DFT results

We ran PBE on a sheet of TaWSe4 (Cm) (1 layer) and found that its theoretical electronic band gap is 0.0 eV. When a TiPtSi(110) slab (F$\bar{4}$3m) (10.4 Å thick film) is calculated with HSEsol, the theoretical electronic band gap is 0.5 eV. We ran PBEsol on a CoCu(001) slab (P2/m) (22.3 Å thick film) and found that its surface energy per unit area is 2.0 J/m2. When an ordered Ga$_{0.8}$Al$_{0.2}$Sb(11$\bar{2}$0) slab (R3m) (8.7 Å thick film) is calculated with PBE, the electron affinity χ is 3.8 eV. We ran r²SCAN on Nb3Au (Pm-3n) and found that its density of states within about 0.4 eV of the Fermi energy is 1.111 states/eV per atom. When a RbLiO(11$\bar{2}$0) slab (P6$_3$/mmc) (6.8 Å thick film) is calculated with HSE06@PBE, the theoretical electronic band gap is 2.3 eV. When a freestanding sheet of MoReS$_4$ (Pm) (2L) is calculated with r2SCAN+D3(BJ) (remark: doubtful: the result may have an error that comes from the set-up or the analysis), the WF is 4.5 eV. When hexagonal diamond (C) is calculated with GFN1-xTB (tight binding), the volume per atom is 6 Å3/atom. Measurements on it find a volume of 5.66 Å³/atom (diffraction).